At the LDA level, TiPtSe4 (space group P2/m, No. 10) (remark: doubtful) shows a DOS within ~0.2 eV of EF of 0.342 states/eV per atom.
At the r²SCAN level, WC-type NbN (space group P-6m2, No. 187) shows a DOS within ~0.2 eV of EF of 0.090 states/eV per atom and an E − E(P63/mmc, form 1) of -241.6 meV per atom.
At the GGA-PBE level, hcp Y (at a pressure of 8 GPa) shows a DOS within ~0.2 eV of EF of 1.811 states/eV per atom, a Fermi velocity averaged over the Fermi surface of 2.686 10⁵ m/s, an intraband plasma frequency ωp (isotropic average) of 4.678 eV, an intraband plasma frequency ωp (E ∥ ab) of 4.003 eV, a ħω_p,c of 5.798 eV and a mean ρ0 × λ over crystal directions of 8.549 10⁻¹⁶ Ω m².
According to GGA-PBEsol, LaZn2 (space group Imma, No. 74) has a DOS within ~0.2 eV of EF of 0.803 states/eV per atom.
At the PBE+D3(BJ) level, BaCuSnO4 (space group I4mm, No. 107) (at a pressure of 5 GPa) (remark: doubtful) shows a DOS within ~0.2 eV of EF of 0.137 states/eV per atom.
According to WC, Cu3Au-type TaIr3 has a DOS within ~0.2 eV of EF of 0.367 states/eV per atom and a Fermi velocity averaged over the Fermi surface of 6.068 10⁵ m/s.
At the revTPSS level, MgPb (space group P-6m2, No. 187) shows a DOS within ~0.2 eV of EF of 0.472 states/eV per atom.
At the revPBE level, CoNiGeSi (space group P21, No. 4) (under biaxial strain of +2% in the (001) plane) shows a DOS within ~0.2 eV of EF of 0.515 states/eV per atom.
At the MS2 level, AlB4Sb5 (space group R3m) shows a DOS within ~0.2 eV of EF of 0.101 states/eV per atom.
At the GGA-PBE level, ordered Sn0.25Si0.25Ge0.5 (space group R3m, No. 160) (under biaxial strain of +3% in the (0001) plane) shows a DOS within ~0.2 eV of EF of 0.071 states/eV per atom, a strain energy Es of 17.14 meV per atom and a ⟨σ∥⟩ (tension positive) of 3.464 GPa.
At the RPBE level, Ti2W5 (space group Fmmm, No. 69) (+2% strain applied along the [100] axis) shows a DOS within ~0.2 eV of EF of 0.842 states/eV per atom.
According to TPSS, GaP (space group P63/mmc, No. 194) has a DOS within ~0.2 eV of EF of 0.371 states/eV per atom, a Fermi velocity averaged over the Fermi surface of 7.264 10⁵ m/s and an energy relative to wurtzite of 407.7 meV per atom.
At the PBE+U+SOC level, CaLaTi2O6 (space group Fm-3m) (at 4.5 GPa) shows a DOS within ~0.2 eV of EF of 0.289 states/eV per atom.
According to GGA-PBEsol, InAlAsSb (space group R3m) (remark: doubtful) has a DOS within ~0.2 eV of EF of 0.041 states/eV per atom.
According to GGA-PBEsol, NaCl-type YTe has a DOS within ~0.2 eV of EF of 0.604 states/eV per atom and a Fermi velocity averaged over the Fermi surface of 7.579 10⁵ m/s.
Measurements on Co0.75Mn0.25 (alloy, Fm-3m) find an ordered moment of 0.6 μB (for Co, average moment). At the rev-vdW-DF2 level, MnCo3 (space group Pm-3m, No. 221) shows a DOS within ~0.2 eV of EF of 1.434 states/eV per atom, a Fermi velocity averaged over the Fermi surface of 2.688 10⁵ m/s, a spin polarization ratio near the Fermi energy of 34.70 % and a largest on-site spin moment of 2.156 Bohr magnetons.
According to LDA, MnCoNiGe (space group F-43m, No. 216) has a DOS within ~0.2 eV of EF of 0.965 states/eV per atom, a Fermi velocity averaged over the Fermi surface of 2.814 10⁵ m/s, a spin polarization ratio near the Fermi energy of -41.42 % and a largest on-site spin moment of 3.053 Bohr magnetons.
At the GGA-PBEsol level, RuIr (space group R-3m, No. 166) shows a DOS within ~0.2 eV of EF of 0.912 states/eV per atom, a Fermi velocity averaged over the Fermi surface of 6.470 10⁵ m/s, an intraband plasma frequency ωp (isotropic average) of 9.406 eV, an intraband plasma frequency ωp (E ∥ ab) of 9.912 eV, a ħω_p,c of 8.302 eV and a mean ρ0 × λ over crystal directions of 4.249 10⁻¹⁶ Ω m².
At the GGA-PBE level, Mo2N (space group R-3m) (on the lattice of Ti2N) shows a DOS within ~0.2 eV of EF of 0.627 states/eV per atom and a Fermi velocity averaged over the Fermi surface of 4.652 10⁵ m/s.
According to AM05, VW3 (space group Cmmm, No. 65) (under biaxial strain of +1.6% in the (010) plane) has a DOS within ~0.2 eV of EF of 0.483 states/eV per atom, a Fermi velocity averaged over the Fermi surface of 5.935 10⁵ m/s, a strain energy Es of 10.69 meV per atom and a ⟨σ∥⟩ (tension positive) of 7.036 GPa.
According to r²SCAN, MnFePt2 (space group I-4m2, No. 119) (remark: not the ground state) has a DOS within ~0.2 eV of EF of 0.438 states/eV per atom, a Fermi velocity averaged over the Fermi surface of 4.847 10⁵ m/s, a spin polarization ratio near the Fermi energy of -30.04 % and a largest on-site spin moment of 3.948 Bohr magnetons.
At the AM05 level, PdPtGeSi (space group Pm, No. 6) shows a DOS within ~0.2 eV of EF of 0.256 states/eV per atom.
At the LAK level, ordered Ga0.5In0.5N (space group P4/mmm, No. 123) (lattice parameters set to GaScN2 values) (remark: doubtful) shows a DOS within ~0.2 eV of EF of 0.025 states/eV per atom.
At the GGA-PBEsol level, TaN (space group P63/mmc, No. 194) shows a DOS within ~0.2 eV of EF of 0.169 states/eV per atom and a Fermi velocity averaged over the Fermi surface of 4.058 10⁵ m/s.